DFT results

OFR2 run on Pb4P5N3 (R3) finished: average DOS within approximately ±0.4 eV of the Fermi level = 0.339 states/eV per atom
r2SCAN run on Ti2Co3NiAl10 (Amm2, orthorhombic), -1.6% uniaxial strain parallel to [010] finished: average DOS within approximately ±0.4 eV of the Fermi level = 0.401 states/eV per atom, E_strained − E_unstrained = 2.979 meV per atom, uniaxial stress (+ tensile, − compressive) = -4.566 GPa
rMS-RPBEl run on ReNiSn (F-43m, cubic) finished: average DOS within approximately ±0.4 eV of the Fermi level = 0.929 states/eV per atom, electron spin polarization in an energy window around EF = -25.53 %, maximum site-projected spin moment = 1.817 μB
rVV10 run on IrCo3Ni (Imm2), +2% biaxial strain in the (010) plane finished: average DOS within approximately ±0.4 eV of the Fermi level = 1.404 states/eV per atom, maximum site-projected spin moment = 1.721 μB, E_strained − E_unstrained = 8.129 meV per atom, average in-plane stress (tensile positive) = 5.098 GPa
BEEF-vdW run on Sc4TiMnPt6 (P-3m1) finished: average DOS within approximately ±0.4 eV of the Fermi level = 0.773 states/eV per atom, electron spin polarization in an energy window around EF = -9.01 %, maximum site-projected spin moment = 3.469 μB
r2SCAN run on Ba3FeTa2O9 (P-3m1, trigonal), (0001) in-plane biaxial strain of -3% (remark: doubtful: the run may have ended in a false, metastable or unconverged electronic or spin state) finished: average DOS within approximately ±0.4 eV of the Fermi level = 0.162 states/eV per atom, electron spin polarization in an energy window around EF = -99.92 %
rev-vdW-DF2 run on CuAsN2 (P1) finished: average DOS within approximately ±0.4 eV of the Fermi level = 0.441 states/eV per atom
r2SCAN+D3(BJ)-ATM+SOC run on V2W4C3N3 (P3m1, trigonal) finished: average DOS within approximately ±0.4 eV of the Fermi level = 0.281 states/eV per atom
HSE06 run on Mn3Sn2 (Pnma, orthorhombic) finished: average DOS within approximately ±0.4 eV of the Fermi level = 0.345 states/eV per atom, electron spin polarization in an energy window around EF = -10.14 %, maximum site-projected spin moment = 4.366 μB [experimental value: ordered moment 2.3 μB (powder, for Mn, neutron diffraction at low temperature)]
r2SCAN+rVV10 run on CdMnGe (P4/nmm, tetragonal) finished: average DOS within approximately ±0.4 eV of the Fermi level = 0.505 states/eV per atom, maximum site-projected spin moment = 3.656 μB
LDA run on AlBNAs (P3m1, trigonal) finished: average DOS within approximately ±0.4 eV of the Fermi level = 0.132 states/eV per atom
HSE06 run on YZnPb (P63/mmc, hexagonal), (11-20) in-plane biaxial strain of -2.25% finished: average DOS within approximately ±0.4 eV of the Fermi level = 0.139 states/eV per atom